Calculated properties

Q: What does PET-OMat-S (machine-learned potential) give for MoCrSb4 [P2/m]?
A: The mean atomic volume is 23.4 Å3/atom.

Q: What does DFT (LDA) give for zinc blende ZnS [F-43m] (+2% biaxial strain in the (001) plane)?
A: The mean atomic volume is 18.9 Å3/atom.
Experimentally, unstrained ZnS (F-43m) has a volume of 19.09 Å³/atom (diffraction).

Task: estimate the DFT-PBEsol result for cubic HfW [Pm-3m, no. 221].
Answer: mean atomic volume 17.9 Å3/atom

Task: estimate the MACE-MPA-0 (machine-learned potential) result for rhombohedral GaAlP2 [R3m, no. 160] (R3m ordering, 25% unlike pairs).
Answer: mean atomic volume 20.8 Å3/atom